Computed values

Q: What does hybrid DFT (HSE06) give for Sr2IrNiO6 (I4/m, No. 87)?
A: The calculated widest gap near the Fermi level is 1.538 eV, the calculated gap between filled and empty levels is 1.538 eV and the largest spin moment on one atom is 1.791 μB.

Q: What does B1WC give for beta-indium(II) selenide?
A: The calculated widest gap near the Fermi level is 1.240 eV and the calculated gap between filled and empty levels is 1.240 eV.
Experiment gives it a band gap of 1.28 eV.

Task: estimate the rev-vdW-DF2 result for Hf substituting for Zr (site 2 of 4) in Zr4S7Se (P3m1) (1 in 12).
Answer: calculated widest gap near the Fermi level 0.363 eV and calculated gap between filled and empty levels 0.363 eV

Q: What does DD-RSH-CAM give for P_Se in Hf2SnS4Se2 (P-3m1, No. 164) (1-in-8 replacement) (remark: doubtful)?
A: The calculated widest gap near the Fermi level is 0.497 eV, the net spin moment of the cell is 1 μB and the largest spin moment on one atom is 0.208 μB.

Q: What does TM give for InSiTe3 (P-31m, No. 162)?
A: The calculated widest gap near the Fermi level is 0.560 eV and the calculated gap between filled and empty levels is 0.560 eV.

Q: What does DFT-PBEsol give for Pb_Ga in ordered LiIn0.5Ga0.5Se2 (I-4, No. 82) (1-in-5 replacement)?
A: The calculated widest gap near the Fermi level is 0.920 eV and the calculated gap between filled and empty levels is 0.144 eV.

Q: What does hybrid DFT (HSE06) give for In_Pb in NaAuPbSe2 (P-1, No. 2) (1-in-6 replacement)?
A: The calculated widest gap near the Fermi level is 0.694 eV and the calculated gap between filled and empty levels is 0.000 eV.

Task: estimate the DD-r2SCANH result for 1T-hafnium(IV) sulfide.
Answer: calculated widest gap near the Fermi level 2.101 eV and calculated gap between filled and empty levels 2.101 eV
Experimentally, HfS2 (P-3m1) has a band gap of 2.0 eV (1T layered).

Task: estimate the DD-r2SCANH result for ordered In0.5Ga0.5P0.25As0.75 (Pm, No. 6).
Answer: calculated widest gap near the Fermi level 0.925 eV and calculated gap between filled and empty levels 0.925 eV

Task: estimate the DFT (r2SCAN) result for Sn_Al (site 1 of 7) in ordered Ga0.125Al0.875P0.875As0.125 (Cm, No. 8) (1-in-14 replacement).
Answer: calculated widest gap near the Fermi level 1.697 eV and calculated gap between filled and empty levels 0.000 eV

Task: estimate the hybrid DFT (HSE06) result for Sb substituting for Se in AgCd2GaSe4 (I-42m) (1 in 16).
Answer: calculated widest gap near the Fermi level 0.430 eV, calculated gap between filled and empty levels 0.430 eV, net spin moment of the cell 1 μB and largest spin moment on one atom 0.268 μB
Measurements on undoped AgCd2GaSe4 (phase not stated) find a band gap of 1.74 eV (77 K, approximate value).

Task: estimate the hybrid DFT (HSE06) result for a neutral Cd interstitial in Cd2SeTe (Cm) (32-atom cell).
Answer: calculated widest gap near the Fermi level 0.669 eV and calculated gap between filled and empty levels 0.000 eV